DFT results

| Formula | Space group | Case | experiment | Theory | Remark | Result |
|---|---|---|---|---|---|---|
| Gd<sub>2</sub>BiO<sub>2</sub> | I4/mmm, No. 139 | - | - | PBEsol | - | net moment 2.79 μB/atom |
| cubic TiS2 | Fd-3m | -0.75% biaxial strain in the (001) plane | unstrained TiS2 (C2/m): volume 39.12 Å³/atom (diffraction) | PBEsol | - | volume 18.4 Å³/atom |
| CaMgNH | I41md | -1.5% biaxial strain in the (100) plane | - | PET-OMAD-S+D3(BJ) (machine-learned potential) | - | energy relative to the unstrained cell 3.013 meV/atom; mean in-plane stress, positive in tension -2.813 GPa |
| RhCo | P-6m2 | - | - | PBEsol | - | net moment 1.20 μB/atom |
| NaLiMn<sub>2</sub>F<sub>7</sub> | Imm2, No. 44 | - | - | PBE+U | - | lattice constant a 7.493 Å; lattice constant b 10.63 Å; lattice constant c 7.794 Å |
| ordered Mg<sub>0.5</sub>Zn<sub>0.5</sub>Se | P3m1, No. 156 | - | - | HSE06@PBE | - | computed band gap 2.47 eV |
| LiTaSe<sub>3</sub> | R-3c, No. 167 | - | - | revTPSS | doubtful | density of states within about 0.2 eV of the Fermi level 0.093 states/eV per atom |
| TiSeTe | P-3m1, No. 164 | cell parameters taken from MoSeTe | - | PBE | - | computed band gap 0.00 eV |
| ZnS | P63mc | +0.8% biaxial strain in the (11-20) plane | unstrained ZnS (16-layer polytype, P63mc): volume 19.78 Å³/atom (diffraction) | PET-OMAD-S (machine-learned potential) | - | volume 19.4 Å³/atom |
| LiAgTa2O6 | R3 | -0.5% biaxial strain in the (0001) plane | - | PBEsol | - | volume 11.4 Å³/atom |
| PbPN<sub>3</sub> | Amm2, No. 38 | - | - | PBEsol | - | density 6.301 g/cm³; mean distance to the nearest neighbour 1.749 Å; lattice constant a 3.089 Å; lattice constant b 5.663 Å; lattice constant c 8.443 Å; mean distance from the Pb site to its 5 nearest neighbours 2.170 Å |
| lonsdaleite Ge | - | - | Ge (Fd-3m): Poisson's ratio 0.26 (296 K), microindentation hardness 7.644 GPa, longitudinal speed of sound 5.18 km/s (293 K), transverse speed of sound 3.26 km/s, Debye temperature 374 K (pure) | r2SCAN | - | elastic constant C44 44.14 GPa; Poisson's ratio (Hill average) 0.204; Vickers hardness (empirical estimate) 8.177 GPa; longitudinal speed of sound in a polycrystal 5.254 km/s; transverse speed of sound in a polycrystal 3.205 km/s; elastic Debye temperature 371.2 K |
| zinc-blende BP | F-43m | +1.5% biaxial strain in the (001) plane | unstrained BP (zinc blende, F-43m): highest zone-centre phonon 794 cm⁻¹ (300 K, Raman scattering) | PET-OMat-S (machine-learned potential) | without LO-TO splitting | top optical phonon 783 cm-1 |
| ordered Mg<sub>0.5</sub>Zn<sub>0.5</sub>O | P3m1, No. 156 | (0001)-plane biaxial strain: -2.4% | - | rigid-ion Morse (force field) | - | volume 11.5 Å³/atom |
| ZrV<sub>2</sub>Cu<sub>9</sub> | R-3m, No. 166 | - | - | PBE | - | net moment 0.49 μB/atom |
| RbMgHBr<sub>2</sub> | Pmmm, No. 47 | - | - | LDA | - | energy of formation -1.50 eV/atom |
| VPt2Se4Te2 | C2/m | - | - | LDA | - | energy of formation -0.33 eV/atom |
| VSe2 | - | sheet | - | HSEsol | doubtful: this k-mesh is coarse for a metal | work function 4.93 eV |
| InGa<sub>2</sub>AlSe<sub>6</sub> | R3, No. 146 | - | - | PBEsol | - | volume 22.0 Å³/atom |
| β-Cr2N | P-31m | -0.75% biaxial strain in the (0001) plane | - | PBEsol | - | density of states within about 0.2 eV of the Fermi level 1.022 states/eV per atom; energy relative to the unstrained cell 1.386 meV/atom; mean in-plane stress, positive in tension -3.090 GPa |
| In<sub>2</sub>GaAs<sub>3</sub> | I-4m2, No. 119 | (001)-plane biaxial strain: -2.4% | - | LDA | - | energy relative to the unstrained cell 8.702 meV/atom; mean in-plane stress, positive in tension -2.298 GPa |
| CaMg<sub>7</sub>Ge<sub>4</sub> | P-43m, No. 215 | cell parameters taken from CaMg<sub>7</sub>Si<sub>4</sub> | - | PET-OMAD-S+D3(BJ) (machine-learned potential) | without LO-TO splitting | top optical phonon 316 cm-1 |
| InAlO<sub>3</sub> | R3m, No. 160 | (11-20)-plane biaxial strain: -2% | - | PBEsol | - | mean electron mass 0.27 m_e |
| Sr<sub>2</sub>MgWO<sub>6</sub> | I4/m, No. 87 | - | - | PBE | doubtful | energy relative to the P4/mbm structure -186.5 meV/atom |
| BeSO4 | I-4 | -3% uniaxial strain along [110], other dimensions held | - | HSE06+D3(BJ) | - | computed band gap 9.10 eV |
| Sr<sub>4</sub>HgCdGe<sub>2</sub> | R-3m, No. 166 | (11-20)-plane biaxial strain: -1% | - | PBE | - | volume 30.9 Å³/atom |
| Mo2Se3Te | P3m1 | -1.5% uniaxial strain along [11-20], other dimensions held | Mo2Se3Te (alloy, P63/mmc): optical gap 1.42 eV (1 layer, photoluminescence peak) | HSE06@PBE | - | computed band gap 1.00 eV |
| tetragonal LaOCl | P4/nmm, No. 129 | - | - | PET-OMat-S+D3(BJ) (machine-learned potential) | - | bulk modulus 76 GPa |
| LaKO<sub>2</sub> | P6<sub>3</sub>/mmc, No. 194 | under 1 GPa pressure | - | PBEsol | - | change in volume -1.394 % |
| TiVO4 | - | sheet, +1.5% uniaxial strain in its plane, at right angles to a shortest lattice vector | - | HSE06 | - | net moment 0.17 μB/atom |
| VSnS<sub>4</sub> | P2/m, No. 10 | uniaxially strained by -1.6% along [001] | - | LDA | - | net moment 0.10 μB/atom |
| RuCoSi<sub>2</sub> | P4/mmm, No. 123 | (001)-plane biaxial strain: +3% | - | PBEsol | doubtful | energy relative to the unstrained cell 30.05 meV/atom |